Benchmark for C3N4 (I-42m)

Bulk modulus: calculated: GGA-PBE 371 GPa | experiment: 383 GPa (single crystal, single-crystal XRD on decompression)